Calculated properties

crystal & space group & theory & remark & calculated E_g [eV] & expt. \\
\hline
RhCu4 & R-3m & r²SCAN & - & 0.0 & - \\
La3InO6 & Cmc21 & HSE06 & - & 4.3 & - \\
AgCuSnTe₄Zn & I-4 & HSE06 & - & 0.5 & - \\
O₈SrTe₃ & P4₂/m & HSE06 & - & 3.8 & - \\
Mg2RhSi2 & C2/m & HSE06 & - & 0.0 & - \\
N₂Sc₃ & R-3m & HSE06 & - & 0.0 & - \\
Cd₈Mg₃SrTe₁₂ & P1 & HSEsol & - & 2.0 & - \\
Pb₄Y₅ & Cmce & r²SCAN & - & 0.0 & - \\
Ca₄O₂₀Si₄Ti₃Zr & P-1 & HSE06 & - & 4.8 & - \\
CdGaSbTe & I2₁2₁2₁ & HSE06 & - & 1.0 & - \\
InSb₃Se₆ & P2₁/m & HSE06 & - & 0.6 & - \\
FeMo₄Ta₅ & R-3m & r²SCAN & - & 0.0 & - \\
Ba₃La₄O₉ & R3 & HSE06 & - & 4.4 & - \\
Se₂TeZn₃ & Cc & G0W0 with spin-orbit coupling & - & 2.4 & - \\
CaB2C6 & Fmm2 & HSEsol & - & 1.0 & - \\
rubidium cadmium chloride & Pnma & HSE06+D3 & - & 5.2 & - \\
CaCdO₂ & R-3m & HSE06 & - & 3.4 & Cd0.5Ca0.5O (alloy, Fm-3m): optical gap 2.83 eV \\
Si4TeSe3 & Pmn21 & r²SCAN+rVV10 & - & 0.1 & - \\
cubic zirconium oxysulfide & - & HSE06 & - & 3.5 & - \\
Li2SiOS2 & Cmc21 & r²SCAN & - & 4.1 & - \\
CoO₃₂Zr₁₅ & P1 & HSE06 & - & 1.4 & - \\
As₃PSi₂Zn₂ & C2 & HSE06+D3 & - & 1.7 & - \\
AuGeTe & P2₁3 & HSE06 with spin-orbit coupling & - & 0.0 & - \\
As₄Pb₉S₁₅ & R3m & HSE06 & - & 2.2 & band gap 1.59 eV (gratonite, powder, diffuse reflectance spectroscopy) \\
GaO₃Ta & C2/m & HSEsol & - & 2.9 & - \\
stillwellite-type AsBBaO₅ & - & HSE06 & - & 5.8 & - \\
corundum-type Mg₄O₉Ta₂ & - & DD-r²SCANH with spin-orbit coupling & - & 7.3 & - \\
ZrGeO4 & I41/amd & HSE06 & - & 6.4 & - \\
Ag₃CsDy₂Te₅ & Cmcm & HSE06 & 4f levels left out & 1.6 & - \\
As₂K₄Se₅ & P2₁/c & HSE06 & - & 2.1 & - \\
Cu₁₈O₃₆SbSc₁₇ & P-3m1 & r²SCANh & - & 3.1 & - \\
Ag₂HgSeSiTe₃ & P1 & HSE06 & - & 1.2 & - \\